PBE0@PBE run on LaAs3O9 (C2221, orthorhombic) finished: theoretical smallest direct gap = 5.725 eV
DFT-LDA run on Al4Ga3As7 (R3m) finished: mean electron mass = 0.05 electron masses
HSE06@PBE run on Ga2AlN3 (Imm2, orthorhombic) finished: theoretical band gap = 3.8 eV [experiment: Ga2AlN3 (alloy, P63mc): band gap 4.09 eV (film, photoluminescence peak)]
DFT (PBEsol) run on LuH2 (Fm-3m, cubic), on the lattice of LaH2 finished: bulk modulus = 15 GPa
DFT (r2SCAN) run on In3Al2As5 (Cm, monoclinic) finished: lattice constant a = 13.88 Å, lattice constant b = 4.190 Å, lattice constant c = 10.28 Å, density = 4.929 g/cm³, mean distance to the nearest neighbour = 2.528 Å, β of the conventional cell = 119.4 °
HSE06@PBE run on Mo4SSe3Te4 (Pm, monoclinic), -2.4% uniaxial strain along [010], other dimensions held finished: theoretical band gap = 0.8 eV
r2SCAN+D3(BJ) run on Nb2WMoSe8 (Pmm2, orthorhombic), +0.5% biaxial strain in the (010) plane finished: volume = 21 Å³ per atom
DFT (PBEsol) run on GaAlAsP (Pm, monoclinic) finished: shortest distance from As to its first shell of neighbours = 2.433 Å, longest distance from As to its first shell of neighbours = 2.441 Å
DFT (PBE) run on LaBiLu2O6 (P-3m1, trigonal) finished: density = 8.184 g/cm³, mean distance to the nearest neighbour = 2.224 Å, lattice constant a = 3.770 Å, lattice constant c = 13.09 Å, mean distance from the Lu site to its 2 nearest neighbours = 2.167 Å
PET-OMAD-S (machine-learned potential) run on MgZn5O6 (P3m1, trigonal) finished: volume = 12 Å³ per atom
HSE06@PBE run on SnGe3Se2S2 (Pm, monoclinic) finished: theoretical band gap = 1.3 eV
DFT (PBEsol) run on TiSiO4 (Cmmm, orthorhombic), on the lattice of SnSiO4 finished: mean distance to the nearest neighbour = 1.877 Å, mean distance from the Ti site to its 6 nearest neighbours = 1.993 Å
MACE-MPA-0 (machine-learned potential) run on Fe3NiB4 (Imm2, orthorhombic) finished: volume = 8 Å³ per atom
DFT (PBE) run on Ti2W2C3N (Fmm2, orthorhombic) finished: density of states within about 0.2 eV of the Fermi level = 0.742 states/eV per atom, spin polarisation near the Fermi level = 6.13 %, largest spin moment on one atom = 0.135 μB
PET-OMat-S (machine-learned potential) run on CoCuBC (Amm2, orthorhombic) finished: shear modulus (Hill average) = 59.75 GPa, Young's modulus (Hill average) = 163.4 GPa, Poisson's ratio (Hill average) = 0.367, longitudinal speed of sound in a polycrystal = 6.263 km/s, transverse speed of sound in a polycrystal = 2.870 km/s, elastic Debye temperature = 475.3 K
hybrid DFT (HSE06) run on Pt3S3Te2Se, sheet, -1% biaxial strain in its plane finished: theoretical smallest direct gap = 1.738 eV